1. CAsF5N2OSe2 in P21/c: r2SCAN+rVV10 volume 14.5 Å3/atom
2. Ni<sub>2</sub>YZn in Pmma: SevenNet-0 (machine-learned potential) volume 16.0 Å3/atom
3. FeInRuV in F-43m: r2SCAN meta-GGA ν (Hill average) 0.312, polycrystalline longitudinal sound velocity 5.995 km s⁻¹, polycrystalline transverse sound velocity 3.137 km s⁻¹, elastic-constant Debye temperature T<sub>D</sub> 433.8 K
4. BaO<sub>6</sub>Ru<sub>2</sub>Sn in P4/mmm: r2SCAN meta-GGA volume 12.6 Å3/atom
5. HfPo in Fm-3m: OFR2 density of electronic states g(E) within roughly 0.2 eV on either side of the Fermi level 1.054 states/eV per atom, total energy with respect to the NiAs structure type 443.5 meV atom⁻¹
6. PSiTi in P4/nmm, +1% uniaxial deformation along [110]: r2SCAN meta-GGA mean transverse normal strain -0.134 %
7. C<sub>7</sub>H<sub>5</sub>F<sub>2</sub>NO in P2<sub>1</sub>, at 4 GPa: r2SCAN+D3(BJ) lattice parameter a 4.258 Å, b 8.223 Å, c 7.583 Å, volumetric mass density 1.975 g cm⁻³, average distance from each atom to its closest neighbor 1.168 Å, d<sub>min</sub>(F–first shell) 1.343 Å [observed: C7H5F2NO (P21): a = 4.468, b = 8.486, c = 8.881 Å (single crystal, 123 K, single-crystal X-ray diffraction, on the paper's own axes)]
8. Pd2B in Pnnm, +0.75% biaxial strain in the (001) plane: DFT (PBEsol) volume 12.5 Å3/atom [observed: unstrained Pd2B (Pnnm): volume 12.47 Å³/atom (diffraction)]
9. cubic perovskite lanthanum ferrite: PBEsol+U density of electronic states g(E) within roughly 0.2 eV on either side of the Fermi level 0.102 states/eV per atom, spin polarisation of the electronic states near the Fermi level -12.62 %, max. atomic spin moment m<sub>s</sub> 4.068 Bohr magnetons, energy relative to the P4/mbm phase 61.11 meV atom⁻¹ [observed: LaFeO3 (orthorhombic perovskite, Pnma): ordered moment 4.6 μB (for Fe)]
10. BiTl2FeO6 in R3: HSE06 hybrid DFT (remark: not the ground state) ΔH<sub>f</sub> -0.91 eV atom⁻¹
11. Ba<sub>2</sub>GaSe in Cmcm, under +1.5% shear between [100] and [001]: r2SCAN meta-GGA average distance from each atom to its closest neighbor 3.137 Å, d<sub>min</sub>(Ba–first shell) 3.275 Å, distance from Ba to its farthest first-shell neighbor 3.531 Å
12. Se<sub>2</sub>SnTe<sub>2</sub>Zr in P-3m1, under biaxial strain of -3% in the (0001) plane: v2-sregTM calculated band gap E<sub>g</sub> 0.00 eV
13. Al<sub>7</sub>As<sub>8</sub>Sb in Pmm2: GFN1-xTB (tight binding) (remark: without LO-TO splitting) top zone-centre optical mode 375 cm⁻¹
14. InGa2 in I4/mmm: WC volume 20.6 Å3/atom
15. BaFeSbO6 in P312: HSE06 hybrid DFT net spin moment 0.33 Bohr magnetons per atom
16. Mg2Zn3SSe4 in R3m, -3% biaxial strain in the (10-10) plane: PET-MAD-S 1.6 (machine-learned potential) volume 22.6 Å3/atom